Computed values

When LuCo4B in #191 (in the YCo4B lattice) is calculated with LDA, the electronic DOS in a window of about ±0.4 eV centered on the Fermi energy is 1.196 states/eV per atom, the spin polarization near EF is -45.45 % and the largest atomic spin magnetic moment is 1.445 Bohr magnetons.

When RuIr in #187 (under biaxial strain of +1% in the (10-10) plane) is calculated with PBEsol, the electronic DOS in a window of about ±0.2 eV centered on the Fermi energy is 0.900 states/eV per atom, the ⟨vF⟩ is 5.473 10⁵ m/s, the energy relative to the unstrained structure is 6.417 meV/atom and the avg. in-plane stress (+ = tension) is 7.344 GPa.

We ran GW (G0W0@PBE) on Al3PAs2 in I-4m2 (+3.6% uniaxial strain along [001]) and found that its calculated band gap is 2.01 eV.

In experiments on unstrained Li3N (P6/mmm), the volume is 11.36 Å³/atom (diffraction). We ran PBEsol on α-Li3N (under biaxial strain of +1.5% in the (10-10) plane) and found that its volume per atom is 11.1 Å3/atom.

We ran SCAN on K4Na4SiGe3As8 in #5 (under biaxial strain of -3.6% in the (001) plane) and found that its calculated band gap is 0.94 eV.

When InGaNAs in #160 (under biaxial strain of -1.2% in the (0001) plane) is calculated with PET-MAD-S 1.6 (machine-learned potential), the volume per atom is 18.7 Å3/atom.

In the lab, TiO2 (P42/mnm) shows a volume of 10.41 Å³/atom (diffraction). When rutile TiO2 in P42/mnm is calculated with AM05, the volume per atom is 10.4 Å3/atom.

When LiMn3Fe2O8 in #160 (at p = 1.5 GPa) is calculated with PBEsol, the volumetric strain is -0.766 %.